Simulation summary

[DFT-PBE] ordered Ba0.5Sr0.5Ti0.5Zr0.5O3 in Pmmm, #47: atomic volume = 13.9 Å3/atom
[DFT-r2SCAN] MgCoO2 in Pmn21, #31, (100) face, 4.9 Å thick film (remark: not the ground state): net magnetic moment μ = 0.75 μB/atom
[DFT-PBE] ordered AlP0.5As0.5 in R3m, #160, neutral P-on-As antisite defect (P_As), 64-site supercell, all Δμ = 0 relative to the elemental phases: formation energy = -0.33 eV
[DFT-PBE] CuAu-ordered In0.5Ga0.5P in P-4m2, #115: a = 4.041 angstrom, c-axis length = 5.766 angstrom
[SCAN] In2Ga2AlAs5 in Cm (remark: doubtful: it includes the strain energy of another functional's geometry): E_form = -0.38 eV/atom
[optB86b-vdW] PbCdTe2 in R-3m, #166 (remark: doubtful): density of states N(E) averaged over approximately E_F ± 0.4 eV = 0.144 states/eV per atom
[r2SCAN+D3(BJ)] SnPtS2Se2 in P2/m, sheet, 2 layers (remark: doubtful): hole effective mass m_h* harmonically averaged over directions = 0.879 m0
[HSE06@PBE] ordered GaP0.25As0.75 in Cm, #8: theoretical band gap = 1.20 eV [observed: GaP0.25As0.75 (alloy, F-43m): band gap = 1.72 eV (film, photoluminescence)]
[DFT-PBE] Rh in Fm-3m, (110) surface, 6.7 Å film (remark: doubtful: it includes the strain energy of another functional's geometry): E_surf = 2.40 J m⁻²
[HSE06@PBE] θ-aluminium oxide in C2/m, #12, (100) face, 11.6 Å thick film: theoretical band gap = 6.01 eV [observed: bulk Al2O3 (θ, C2/m): band gap = 7.4 eV]
[SevenNet-0 (machine-learned potential)] t-lanthanum orthoniobate, (001) face, 5.7 Å thick film: E_surf = 0.61 J m⁻²
[PET-MAD-S 1.6 (machine-learned potential)] Re2AlB2 in Cmmm, #65: isotropic shear modulus μ (Hill approximation) = 153.8 GPa, modulus of elasticity (Hill average) = 397.4 GPa
[DFT-PBE] ordered Ge0.5Si0.5O2 in C2, #5, Cl incorporated on the O sublattice (Cl_O) (site 5 of 5), 1 out of 24: a = 9.328 angstrom, b lattice parameter = 5.111 angstrom, c-axis length = 8.553 angstrom, average nearest-neighbor distance at the 2-coordinate dopant site = 2.246 angstrom, volume change per atom = 4.241 %
[MACE-MPA-0 (machine-learned potential)] Fe3Ag in Pm-3m, #221: atomic volume = 13.5 Å3/atom
[DFT-PBEsol] CoNiSi2 in Pmc21, #26: E_form = -0.63 eV/atom
[DFT-PBEsol] La2CuAl7 in P4mm: density of states N(E) averaged over approximately E_F ± 0.4 eV = 0.382 states/eV per atom
[DFT-PBEsol] NiFe, (110)-oriented slab, approximately 9 Å thick, {100} in cubic notation, with copper replacing the outermost iron: density of states N(E) averaged over approximately E_F ± 0.2 eV = 0.836 states/eV per atom, spin polarization near the Fermi level = -53.27 %, max. atomic spin moment m_s = 2.661 Bohr magnetons
[DFT (LDA)] InAl5N6 in Pm, #6: theoretical band gap = 2.22 eV
[r2SCAN+rVV10] ordered Hf0.5Zr0.5NI in R3m, #160, isolated sheet, 2 monolayers (remark: doubtful): electron affinity χ = 4.24 eV
[DFT (LDA)] ordered PtSe1.25Te0.75 in P3m1, #156: density of states N(E) averaged over approximately E_F ± 0.4 eV = 0.339 states/eV per atom
[DFT-r2SCAN] In2AlP2Sb in Imm2, #44, neutral In vacancy defect (Vac_In) (next to 4 P), 30-site supercell, all Δμ = 0 relative to the elemental phases (remark: doubtful: it includes the strain energy of another functional's geometry): formation energy = 4.07 eV
[HSE06@PBE] Ba2CdAs2 in Cmc21, #36, (100) face, 6.8 Å thick film: theoretical band gap = 1.25 eV
[r2SCAN+rVV10] Zr3MoC4 in C2/m, (010) surface, 6.5 Å film: work function Φ = 3.58 eV
[DFT (LDA)] MgCuAs in P4/nmm, (001) surface, 12.6 Å film (remark: doubtful: it includes the strain energy of another functional's geometry): E_surf = 0.75 J m⁻²
[DFT-PBEsol] wurtzite cadmium(II) selenide, (10-10) face, 18.6 Å thick film: E_surf = 0.31 J m⁻²
[DFT-PBEsol] CoCuSn2 in P-3m1, #164, (10-10) face, 3.4 Å thick film: work function Φ = 4.52 eV
[DFT-PBE] CrSb2 in Pnnm (remark: not the ground state): a = 5.978 angstrom, b lattice parameter = 6.900 angstrom, c-axis length = 3.449 angstrom [observed: a = 6.025, b = 6.871, c = 3.271 Å (powder, X-ray diffraction, on the paper's own axes)]
[r2SCAN+D3(BJ)] rhombohedral Sb2Te3 in R-3m, sheet, 2 layers: electron affinity χ = 4.21 eV
[DFT-PBEsol] ordered Sn0.5Si0.5O2 in Pmn21, #31, (100) face, 4.5 Å thick film (remark: doubtful: the cell's symmetry or starting geometry may have kept it from a lower structure): electron affinity χ = 6.80 eV
[DFT-PBEsol] fluorite-type nickel disilicide, (111) face, 15.6 Å thick film: work function Φ = 4.61 eV [observed: NiSi2 (Fm-3m): work function = 5.03 eV]
[PBE0@PBE] tetragonal silicon(IV) sulfide in I-42d, #122, (110) face, 17.1 Å thick film: electron affinity χ = 3.64 eV
[DFT-r2SCAN] dhcp cobalt metal in P63/mmc, #194: density of states N(E) averaged over approximately E_F ± 0.2 eV = 0.701 states/eV per atom, mean Fermi speed = 3.944 10⁵ m/s, spin polarization near the Fermi level = -63.33 %, max. atomic spin moment m_s = 1.866 Bohr magnetons [observed: Co (phase not stated): ordered moment = 1.71 μB (for Co, spin moment, 3d plus 4s, neutron diffraction)]